Simulation summary

Compound & Space group & System & Theory & Remark & Result & measured \\
\hline
BaCuSn3 & I4mm, No. 107 & under biaxial strain of +1% in the (100) plane, other dimensions fixed & DFT (LDA) & - & density of states within about 0.2 eV of the Fermi level 0.297 states/eV per atom & - \\
Cu4Ti3 & I4/mmm, No. 139 & +2% equibiaxial strain in (001) & DFT (PBEsol) & - & density of states within about 0.2 eV of the Fermi level 0.543 states/eV per atom; spin polarisation near the Fermi level 4.52 %; largest spin moment on one atom 0.228 μB; energy relative to the unstrained cell 7.358 meV/atom; mean in-plane stress, positive in tension 4.391 GPa & unstrained Cu4Ti3 (I4/mmm): ordered moment = 0.17 μB (single crystal, for Ti, 5 K, single-crystal neutron diffraction) \\
Ni2Si2Zr & I4/mmm, No. 139 & under biaxial strain of -2.25% in the (110) plane, other dimensions fixed & GAM & - & density of states within about 0.2 eV of the Fermi level 0.574 states/eV per atom; energy relative to the unstrained cell 24.42 meV/atom; mean in-plane stress, positive in tension -13.38 GPa & - \\
CrF6Mg & R-3, No. 148 & - & DFT (PBEsol) & - & density of states within about 0.2 eV of the Fermi level 0.876 states/eV per atom; spin polarisation near the Fermi level 100 %; largest spin moment on one atom 1.698 μB & - \\
Zr2TiCu & P4/mmm & +1% biaxial strain in the (100) plane & DFT (PBEsol) & - & density of states within about 0.2 eV of the Fermi level 0.781 states/eV per atom; mean Fermi velocity 2.968 10⁵ m/s; energy relative to the unstrained cell 2.188 meV/atom; mean in-plane stress, positive in tension 1.926 GPa & - \\
Ag2Cu3Al2 & C2/m & -3% uniaxial strain along [001] & DFT (PBEsol) & doubtful: it relaxed to a cell whose proportions differ from the given one's by over 8% & density of states within about 0.2 eV of the Fermi level 0.252 states/eV per atom; energy relative to the unstrained cell -0.096 meV/atom; uniaxial stress, positive in tension 0.566 GPa & - \\
Al2CaMgZn2 & P-3m1, No. 164 & cell parameters taken from BaMgZn2Al2 & DFT (PBEsol) & - & density of states within about 0.2 eV of the Fermi level 0.420 states/eV per atom; Drude plasma energy (mean over directions) 5.414 eV; Drude plasma energy (in the basal plane) 5.463 eV; Drude plasma energy (along c) 5.314 eV; resistivity times mean free path, ρλ (mean over directions) 13.72 10⁻¹⁶ Ω m²; resistivity times mean free path, ρλ (in the basal plane) 13.27 10⁻¹⁶ Ω m² & - \\
SSc3Se2 & Immm, No. 71 & uniaxial strain ∥ [001]: +2% & rSCAN & - & density of states within about 0.2 eV of the Fermi level 0.522 states/eV per atom & - \\